AlTaO4 (space group I41md) by r2SCAN meta-GGA → volume 10 Å³/atom; vs measured: AlTaO4 (C2/m): volume = 11.73 Å³/atom (diffraction)
Tb3AuSnS7 (space group P63) by r2SCAN meta-GGA → volume 22 Å³/atom
ZrScLi$_2$N$_3$ (space group R3m, rhombohedral) by r2SCAN meta-GGA → volume 11 Å³/atom
BiPb$_3$Na (space group I4mm, tetragonal) by r2SCAN meta-GGA → volume 30 Å³/atom
Pd$_3$Cs$_2$Te$_4$ (space group Fmmm, orthorhombic) by r2SCAN+rVV10 → volume 33 Å³/atom
AcBa$_2$N$_2$I (space group Pc, monoclinic) by r2SCAN meta-GGA → volume 28 Å³/atom
BaBeAlI7 (space group P1) by r2SCAN+rVV10 → volume 42 Å³/atom
sodium teflate (space group P1, triclinic) by r2SCAN meta-GGA → volume 15 Å³/atom
PbPtO₂ (space group Imma, #74) by HSE06 hybrid DFT → volume 15 Å³/atom
Na2AuP (space group Cmcm) by r2SCAN meta-GGA → volume 22 Å³/atom
Na2ZnGaH2 (space group R3m) by r2SCAN meta-GGA → volume 17 Å³/atom
gallium(III) oxide (space group C2, monoclinic) by r2SCAN meta-GGA → volume 11 Å³/atom; vs measured: Ga2O3 (C2/m): volume = 10.44 Å³/atom (273 K, diffraction)